## cubic InP (space group F-43m), +1% biaxial strain in the (001) plane, other dimensions held
PBEsol+D3(BJ) results
min. optical phonon freq. at Γ (imag. as negative): 302.3 cm⁻¹

## Pb3ZrHf2O9 (space group P4/mmm)
PBEsol results
min. optical phonon freq. at Γ (imag. as negative): -125.2 cm⁻¹

## ordered Sn0.25Si0.25Ge0.5 (space group Pmm2), at 2 GPa
PBE results
min. optical phonon freq. at Γ (imag. as negative): 61.76 cm⁻¹

## PdZnAl (space group F-43m)
MACE-MPA-0 (machine-learned potential) results
min. optical phonon freq. at Γ (imag. as negative): 161.1 cm⁻¹

## wurtzite AlN (space group P6_3mc)
LDA results
min. optical phonon freq. at Γ (imag. as negative): 241.6 cm⁻¹
relative permittivity ε_r (electronic contribution, averaged over directions): 4.419
isotropically averaged refractive index n(λ → ∞): 2.102
double refraction (n_e − n_o): 0.050
lab value: electronic permittivity 4.6, refractive index 2.15 (at 413.3 nm)

## ice VIII (H2O) (space group I41/amd)
PBE+D3(BJ) results
min. optical phonon freq. at Γ (imag. as negative): 191.1 cm⁻¹
relative permittivity ε_r (electronic contribution, averaged over directions): 2.446
lab value: H2O (ice I, P63/mmc): electronic permittivity 1.72 (243 K, square of optical refractive index)

## ordered Sn0.5Ge0.5 (space group P6_3mc)
LDA results
min. optical phonon freq. at Γ (imag. as negative): 39.87 cm⁻¹

## LiInNCl (space group R3m)
PET-OMat-S+D3(BJ) (machine-learned potential) results
min. optical phonon freq. at Γ (imag. as negative): 38.53 cm⁻¹

## 4H-SiC (space group P63mc), at 5 GPa
PET-MAD-S 1.6 (machine-learned potential) results
min. optical phonon freq. at Γ (imag. as negative): 191.2 cm⁻¹

## CuGaCr2Se6 (space group R3)
SevenNet-0 (machine-learned potential) results
remark: doubtful: it relaxed to a cell whose proportions differ from the given one's by over 8%
min. optical phonon freq. at Γ (imag. as negative): 38.41 cm⁻¹

## half-Heusler ZrCoBi, -1.5% uniaxial strain along [001], other dimensions held
PBEsol results
min. optical phonon freq. at Γ (imag. as negative): 179.6 cm⁻¹
relative permittivity ε_r (electronic contribution, averaged over directions): 19.87
isotropically averaged refractive index n(λ → ∞): 4.458

## wurtzite GaAs (space group P6_3mc), -1.5% biaxial strain in the (0001) plane
PET-OMAD-S (machine-learned potential) results
min. optical phonon freq. at Γ (imag. as negative): 51.11 cm⁻¹

## MgAgP (space group Pnma)
MACE-MPA-0 (machine-learned potential) results
min. optical phonon freq. at Γ (imag. as negative): 25.49 cm⁻¹

## YW6P4Cl4 (space group P-1)
PET-MAD-S 1.6 (machine-learned potential) results
min. optical phonon freq. at Γ (imag. as negative): 25.17 cm⁻¹

## LiAg3Cl4 (space group P-43m)
PET-OMat-S (machine-learned potential) results
min. optical phonon freq. at Γ (imag. as negative): 25.26 cm⁻¹

## NiGa2Se4 (space group I-42m)
PET-OMat-S (machine-learned potential) results
min. optical phonon freq. at Γ (imag. as negative): 68.27 cm⁻¹

## ordered In0.5Al0.5P (space group P-4m2), +0.8% biaxial strain in the (001) plane
PBE results
min. optical phonon freq. at Γ (imag. as negative): 102.7 cm⁻¹

## YbH2 (space group Pnma), -2% uniaxial strain along [100]
PBEsol results
min. optical phonon freq. at Γ (imag. as negative): 72.39 cm⁻¹
relative permittivity ε_r (electronic contribution, averaged over directions): 4.862

## SnSi11 (space group P-4m2), +2% biaxial strain in the (001) plane
PET-OMat-S (machine-learned potential) results
min. optical phonon freq. at Γ (imag. as negative): 69.07 cm⁻¹

## CdMgSeTe (space group P4/mmm)
PBEsol results
min. optical phonon freq. at Γ (imag. as negative): -28.98 cm⁻¹

## InBSb2 (space group R3m)
PBE results
min. optical phonon freq. at Γ (imag. as negative): 38.76 cm⁻¹

## Sr2PbSnO6 (space group I4/m)
LDA results
min. optical phonon freq. at Γ (imag. as negative): -103.2 cm⁻¹

## PbSiO4 (space group I-4)
PET-MAD-S 1.6 (machine-learned potential) results
min. optical phonon freq. at Γ (imag. as negative): 119.4 cm⁻¹

## ZrNbN2 (space group Pmm2)
PET-OMAD-S (machine-learned potential) results
min. optical phonon freq. at Γ (imag. as negative): 192.3 cm⁻¹

## rosiaite-type PbSb2O6, +1.6% biaxial strain in the (10-10) plane
r2SCAN results
min. optical phonon freq. at Γ (imag. as negative): 60.81 cm⁻¹
relative permittivity ε_r (electronic contribution, averaged over directions): 4.057
isotropically averaged refractive index n(λ → ∞): 2.014
lab value: unstrained PbSb2O6 (P-31m): refractive index 2.092 (at 589 nm, in the basal plane, immersion in Cargille liquids)

## Mg4PbSiO8 (space group F-43m)
optB88-vdW results
min. optical phonon freq. at Γ (imag. as negative): 121.3 cm⁻¹

## CdZn3SeTe3 (space group Pmm2)
MACE-MPA-0 (machine-learned potential) results
min. optical phonon freq. at Γ (imag. as negative): 44.07 cm⁻¹

## NbRu2Al (space group P4/mmm), +4.5% shear strain between [110] and [001]
LDA results
min. optical phonon freq. at Γ (imag. as negative): 160.2 cm⁻¹

## WTiO4 (space group Cmmm)
MACE-MPA-0 (machine-learned potential) results
remark: doubtful: it relaxed to a cell whose proportions differ from the given one's by over 8%
min. optical phonon freq. at Γ (imag. as negative): -140.4 cm⁻¹

## OsSe2 (space group Pnnm)
PET-MAD-S 1.6 (machine-learned potential) results
min. optical phonon freq. at Γ (imag. as negative): 119.0 cm⁻¹

## ordered Cd0.5Hg0.5Te (space group P3m1), at 4 GPa
PBEsol results
min. optical phonon freq. at Γ (imag. as negative): 12.44 cm⁻¹

## CeRu2Si2 (space group I4/mmm), -1.5% biaxial strain in the (001) plane
PBE results
min. optical phonon freq. at Γ (imag. as negative): 127.7 cm⁻¹